Calculations on Ti2CSn (P63/mmc) (on the lattice of Ti2CGe) with DFT (PBE) yield a N(E) within ~0.2 eV of EF of 0.395 states/eV per atom.

Calculations on CsBr2F (P4/mmm, no. 123) with DFT (PBEsol) yield a computed E_gap of 1.70 eV.

With DFT (PBEsol), we obtain for CoCuAl2 (Fm-3m, no. 225) a ρ(300 K) of 9.9 uOhm cm.

Calculations on pyrite-type PtSb2 (Pa-3) with r2SCAN meta-GGA yield a volume of 22.9 Å3/atom. In experiments on it, the volume is 22.28 Å³/atom (diffraction).

With DFT (PBE), we obtain for LaAuGe (P63mc) (remark: doubtful) a N(E) within ~0.2 eV of EF of 0.177 states/eV per atom.

Calculations on zinc germanium dinitride (R-3m, no. 166) (+0.5% biaxial strain in the (0001) plane) with DFT (PBEsol) yield an out-of-plane strain ε⊥ for the (0001) orientation of -0.224 %.

Calculations on alpha-dilithium oxide with PBE+D3 yield a volume of 8.0 Å3/atom. Measurements on it find a volume of 8.23 Å³/atom (diffraction).

With DFT (PBE), we obtain for SnGeSi4 (I-4m2) (+1.5% biaxial strain in the (001) plane) an elastic strain energy of 3.882 meV atom⁻¹ and an average in-plane stress (tensile positive) of 1.861 GPa.